DFT results

## CsVS2O8 [P-3, No. 147], neutral Va_O center (2-fold site), cell size N_atoms = 36
hybrid DFT (HSE06) results
remark: doubtful
calculated width of the largest electronic gap close to EF: 2.802 eV

## wolframite-type InVO4, P_O center (2-fold site), 6.25% P-doped
HISS results
remark: doubtful
calculated width of the largest electronic gap close to EF: 2.372 eV

## alpha-CdP2, Fe_Cd center, 25% Fe-doped
hybrid DFT (HSE06) results
calculated width of the largest electronic gap close to EF: 1.651 eV
calculated gap between the highest occupied and lowest unoccupied levels: 1.651 eV
M_tot per cell: 4 μB
maximum local spin moment: 3.521 μB
lab value: undoped CdP2 (phase not stated): band gap 1.93 eV (approximate)

## cubic Hf3N4
hybrid DFT (HSE06) results
calculated width of the largest electronic gap close to EF: 1.926 eV
calculated gap between the highest occupied and lowest unoccupied levels: 1.926 eV
lab value: band gap 1.8 eV (cubic (c-Hf3N4))

## hexagonal CdSe, Pd_Cd center, 1/18 substitution
hybrid DFT (HSE06) results
remark: doubtful
calculated width of the largest electronic gap close to EF: 0.778 eV
calculated gap between the highest occupied and lowest unoccupied levels: 0.778 eV
lab value: undoped CdSe (P63mc): band gap 1.8 eV (0 K)

## KHBr2 [P63/mmc, No. 194]
N12 results
calculated width of the largest electronic gap close to EF: 4.787 eV
calculated gap between the highest occupied and lowest unoccupied levels: 4.787 eV

## MgAg2TiS4 [I-4, No. 82], Br_S center, 1/16 substitution
hybrid DFT (HSE06) results
calculated width of the largest electronic gap close to EF: 1.615 eV
calculated gap between the highest occupied and lowest unoccupied levels: 1.615 eV
M_tot per cell: 1 μB
maximum local spin moment: 0.836 μB

## GeBi4Te7 [P-3m1, No. 164], Ru_Ge center, 1/4 substitution
hybrid DFT (HSE06) results
calculated width of the largest electronic gap close to EF: 0.907 eV
calculated gap between the highest occupied and lowest unoccupied levels: 0.907 eV
lab value: undoped GeBi4Te7 (P-3m1): band gap 0.22 eV (0 K, intrinsic conductivity against temperature)

## Ag3TaSe2Te2 [Cmm2, No. 35], neutral Vac_Ag center (site 1 of 2), cell size N_atoms = 32
hybrid DFT (HSE06) results
calculated width of the largest electronic gap close to EF: 1.976 eV
calculated gap between the highest occupied and lowest unoccupied levels: 0.000 eV

## anti-bixbyite Mg3N2, Na_Mg center, 1/24 substitution
M08-SO results
remark: doubtful
calculated width of the largest electronic gap close to EF: 3.181 eV
lab value: undoped Mg3N2 (anti-bixbyite, Ia-3): band gap 2.8 eV

## Bi3InO6 [R-3, No. 148], As_O center (4-fold site), 1/24 substitution
DFT-LDA results
calculated width of the largest electronic gap close to EF: 1.088 eV
calculated gap between the highest occupied and lowest unoccupied levels: 0.248 eV

## Rb2SeCl6 [Fm-3m], S substituting for Se, 1 in 4
HISS results
calculated width of the largest electronic gap close to EF: 3.382 eV
calculated gap between the highest occupied and lowest unoccupied levels: 3.382 eV

## MgCN2 [R-3m, No. 166], Ge_N center, 1/32 substitution
hybrid DFT (HSE06) results
calculated width of the largest electronic gap close to EF: 1.805 eV
calculated gap between the highest occupied and lowest unoccupied levels: 1.087 eV
M_tot per cell: 1 μB
maximum local spin moment: 0.313 μB

## K2InBiBr6 [R3], As substituting for Bi, 1 in 4
GW (G₀W₀@r2SCAN) results
calculated width of the largest electronic gap close to EF: 2.603 eV
calculated gap between the highest occupied and lowest unoccupied levels: 2.603 eV

## TiPtS2Se2 [Pm], neutral S vacancy (next to 1 Pt and 2 Ti), 24-atom cell
rVV10 results
remark: doubtful: the cells may differ in a second way, such as a distortion that only some of them made, so their differences needn't come from the stated change
calculated width of the largest electronic gap close to EF: 0.290 eV
calculated gap between the highest occupied and lowest unoccupied levels: 0.290 eV

## In5AlP4As2 [Pm], neutral P-on-As antisite (next to 2 Al and 2 In), 24-atom cell
hybrid DFT (HSE06) results
calculated width of the largest electronic gap close to EF: 1.329 eV
calculated gap between the highest occupied and lowest unoccupied levels: 1.329 eV

## Ag3VSe4 [P-43m, No. 215], neutral Se_i center, cell size N_atoms = 32
DD-PBE0 results
calculated width of the largest electronic gap close to EF: 1.239 eV
calculated gap between the highest occupied and lowest unoccupied levels: 1.239 eV

## M-type LuTaO4 [C2/c, No. 15], P_O center (3-fold site), 1/16 substitution
LC-ωPBE results
calculated width of the largest electronic gap close to EF: 6.906 eV
calculated gap between the highest occupied and lowest unoccupied levels: 6.906 eV
M_tot per cell: 1 μB
maximum local spin moment: 0.483 μB

## K2H2AlOF5 [Cmcm], Ge substituting for Al, 1 in 4
DD-PBE0 results
remark: doubtful
calculated width of the largest electronic gap close to EF: 5.020 eV

## Mg3Cd3Se2Te4 [P3m1, No. 156]
hybrid DFT (HSE06) results
calculated width of the largest electronic gap close to EF: 1.746 eV
calculated gap between the highest occupied and lowest unoccupied levels: 1.746 eV

## ZnO
hybrid DFT (HSE06) results
calculated width of the largest electronic gap close to EF: 2.511 eV
calculated gap between the highest occupied and lowest unoccupied levels: 2.511 eV
lab value: band gap 3.4 eV

## Rb2MgFeH6 [P-3m1, No. 164]
B1WC results
calculated width of the largest electronic gap close to EF: 3.255 eV
calculated gap between the highest occupied and lowest unoccupied levels: 3.255 eV

## InGaAl4As6 [P3m1], P substituting for As (site 1 of 6), 1 in 24
HSEsol results
calculated width of the largest electronic gap close to EF: 1.298 eV
calculated gap between the highest occupied and lowest unoccupied levels: 1.298 eV

## ZrSn3S7Se [Pm]
DFT (r2SCAN) results
calculated width of the largest electronic gap close to EF: 0.668 eV
calculated gap between the highest occupied and lowest unoccupied levels: 0.668 eV

## MgCd3S4 [P3m1], Au substituting for Cd (site 1 of 3), 1 in 12
LAK results
remark: doubtful: the moment doesn't fit the electron count, so bands are partly filled on this k-mesh
calculated width of the largest electronic gap close to EF: 1.521 eV
calculated gap between the highest occupied and lowest unoccupied levels: 0.000 eV

## orthorhombic CdSnO3
hybrid DFT (HSE06) results
calculated width of the largest electronic gap close to EF: 2.571 eV
calculated gap between the highest occupied and lowest unoccupied levels: 2.571 eV
lab value: optical gap 3.0 eV (at an unstated temperature)

## InGa7TeSe7 [P3m1, No. 156], neutral In_Ga center (site 4 of 7), cell size N_atoms = 48
HSE06+D3(BJ) results
calculated width of the largest electronic gap close to EF: 0.934 eV
calculated gap between the highest occupied and lowest unoccupied levels: 0.934 eV

## HgZn2Se3 [Cc], As substituting for Se (site 2 of 3), 1 in 18
hybrid DFT (HSE06) results
calculated width of the largest electronic gap close to EF: 1.218 eV
calculated gap between the highest occupied and lowest unoccupied levels: 0.000 eV

## NaMnBi [P4/nmm, No. 129], As_Bi center, 1/8 substitution
HISS results
calculated width of the largest electronic gap close to EF: 1.333 eV
calculated gap between the highest occupied and lowest unoccupied levels: 1.333 eV
M_tot per cell: 0.000 μB
maximum local spin moment: 4.518 μB

## Cu2CrSe4 [P-42m, No. 111]
LMBJ results
calculated width of the largest electronic gap close to EF: 0.271 eV
calculated gap between the highest occupied and lowest unoccupied levels: 0.271 eV

## MgCdZn2O4 [I-4]
HISS results
calculated width of the largest electronic gap close to EF: 3.387 eV
calculated gap between the highest occupied and lowest unoccupied levels: 3.387 eV

## GaAlSe3, Sn_Ga center in a sheet, 1/6 substitution
HSE12s results
calculated width of the largest electronic gap close to EF: 1.364 eV
calculated gap between the highest occupied and lowest unoccupied levels: 0.881 eV
M_tot per cell: 1 μB
maximum local spin moment: 0.201 μB